oP10-iron tetraboride, (001) biaxial strain, ε = -3% | r2SCAN | density of states within about 0.2 eV of the Fermi level 0.306 states/eV per atom | energy relative to the unstrained cell 29.81 meV/atom | mean in-plane stress, positive in tension -23.31 GPa
Al4Ru2PtCo (P4mm) | PBEsol | density of states within about 0.2 eV of the Fermi level 0.565 states/eV per atom | shear modulus (Hill average) 99.42 GPa | Young's modulus (Hill average) 257.1 GPa | elastic constant C11 290.9 GPa | elastic constant C12 178.2 GPa | elastic constant C13 144.0 GPa
Al3Cu4 (R3) | r2SCAN | density of states within about 0.2 eV of the Fermi level 0.239 states/eV per atom | energy relative to the Immm structure 33.03 meV/atom
TaO2 (Fmm2) | LDA | density of states within about 0.2 eV of the Fermi level 0.575 states/eV per atom | mean Fermi velocity 2.390 10⁵ m/s
Zn2Rh3Ba (P6/mmm), (0001) plane strained biaxially by -3.6%, remaining dimensions unchanged | r2SCAN+SOC (remark: doubtful: the average over energy may be far from the value at the Fermi level itself, and can even change the other way) | density of states within about 0.2 eV of the Fermi level 0.875 states/eV per atom
FeCo (R-3m), on the lattice of FePt | PBEsol | density of states within about 0.2 eV of the Fermi level 1.269 states/eV per atom | mean Fermi velocity 2.580 10⁵ m/s | spin polarisation near the Fermi level -74.26 % | largest spin moment on one atom 2.772 μB | magnetocrystalline anisotropy (positive for an easy axis) -0.294 meV/atom | magnetocrystalline anisotropy per volume (positive for an easy axis) -3.484 MJ/m³; vs observed: unstrained Fe0.5Co0.5 (B2, Pm-3m): ordered moment = 3 μB (for Fe, ordered alloy, approximate value, polarised neutron diffraction); unstrained Fe0.5Co0.5 (alloy): magnetic anisotropy constant = -0.0068 MJ/m³ (293 K, K1; composition in %)
HfTi3CrC5 (R3m), -0.75% biaxial strain in the (0001) plane | LDA | density of states within about 0.2 eV of the Fermi level 0.303 states/eV per atom
AgUSi (P63/mmc) | LDA | density of states within about 0.2 eV of the Fermi level 1.529 states/eV per atom | spin polarisation near the Fermi level 22.33 % | largest spin moment on one atom 1.897 μB
Ta6V2Pt (Immm) | HSE06 | density of states within about 0.2 eV of the Fermi level 0.633 states/eV per atom
L12 Fe3Ge, parallel spin alignment | AM05 | density of states within about 0.2 eV of the Fermi level 0.815 states/eV per atom | mean Fermi velocity 2.283 10⁵ m/s | spin polarisation near the Fermi level -66.31 % | largest spin moment on one atom 2.119 μB; vs observed: Fe3Ge (Pm-3m): ordered moment = 2.2 μB (for Fe, by magnetisation measurements)
Cd2Ca6N (Fm-3m), (111) biaxial strain, ε = +1% | LDA (VWN) | density of states within about 0.2 eV of the Fermi level 0.872 states/eV per atom
Al2Co3Mo3 (R32) | N12 | density of states within about 0.2 eV of the Fermi level 0.937 states/eV per atom
La2NiSnO6 (P4/mmm), at 6 GPa | LDA | density of states within about 0.2 eV of the Fermi level 0.150 states/eV per atom | spin polarisation near the Fermi level 2.49 % | largest spin moment on one atom 0.450 μB
Ga2K2O2TeS (Pmm2) | LDA | density of states within about 0.2 eV of the Fermi level 0.169 states/eV per atom
ZrHfSTeSe2 (Pm), (100) plane strained biaxially by -2.25%, remaining dimensions unchanged | SCAN+rVV10 | density of states within about 0.2 eV of the Fermi level 0.114 states/eV per atom
HfCoGa2 (Cmcm) | vdW-DF2 | density of states within about 0.2 eV of the Fermi level 0.520 states/eV per atom
MoTaCr2C4 (Pmm2), +1.5% uniaxial deformation along [010] | N12 | density of states within about 0.2 eV of the Fermi level 0.500 states/eV per atom
PbSiGe2 (Amm2), -0.8% uniaxial deformation along [100] | WC | density of states within about 0.2 eV of the Fermi level 0.089 states/eV per atom
Pd4Mo (I4/m) | TPSS | density of states within about 0.2 eV of the Fermi level 0.830 states/eV per atom
Sn2In3Cu2 (C2/m) | optPBE-vdW | density of states within about 0.2 eV of the Fermi level 0.429 states/eV per atom
Co4Cu (R-3m) | PBEsol | density of states within about 0.2 eV of the Fermi level 0.914 states/eV per atom | spin polarisation near the Fermi level -64.61 % | largest spin moment on one atom 1.644 μB
ScGe3 (Cmcm) | HSE06 (remark: doubtful: the k-mesh, or the interpolation on it, may be too coarse) | density of states within about 0.2 eV of the Fermi level 0.278 states/eV per atom
RuEuAs (P4/nmm) | optB88-vdW+U | density of states within about 0.2 eV of the Fermi level 0.673 states/eV per atom | spin polarisation near the Fermi level 0.05 % | largest spin moment on one atom 6.805 μB
ScRhGe (P-62m), +1.6% uniaxial strain along [11-20] | WC | density of states within about 0.2 eV of the Fermi level 0.436 states/eV per atom
AlAuPd2 (P4/mmm) | PBEsol | density of states within about 0.2 eV of the Fermi level 0.318 states/eV per atom | mean Fermi velocity 8.129 10⁵ m/s | shear modulus (Hill average) 52.96 GPa | Young's modulus (Hill average) 144.6 GPa | elastic constant C11 236.8 GPa | elastic constant C12 137.2 GPa
CoPtMo (Cmmm) | r2SCAN | density of states within about 0.2 eV of the Fermi level 1.047 states/eV per atom
Au2InBi2 (P63/mmc), at 2 GPa | MS-B86bl | density of states within about 0.2 eV of the Fermi level 0.328 states/eV per atom
ScPt5Sb (P4/mmm), +3.6% uniaxial strain along [100] | LAK | density of states within about 0.2 eV of the Fermi level 0.151 states/eV per atom
InPdF6 (P-1), -1.2% uniaxial deformation along [100] | AM05 (remark: doubtful: the average over energy may be far from the value at the Fermi level itself, and can even change the other way) | density of states within about 0.2 eV of the Fermi level 0.605 states/eV per atom
Hf3TiPt6 (Amm2) | SG4 | density of states within about 0.2 eV of the Fermi level 0.504 states/eV per atom
Pt4Pd5 (C2/m) | PBEsol | density of states within about 0.2 eV of the Fermi level 1.887 states/eV per atom
CaAgSn2 (P4/nmm) | SOGGA | density of states within about 0.2 eV of the Fermi level 0.473 states/eV per atom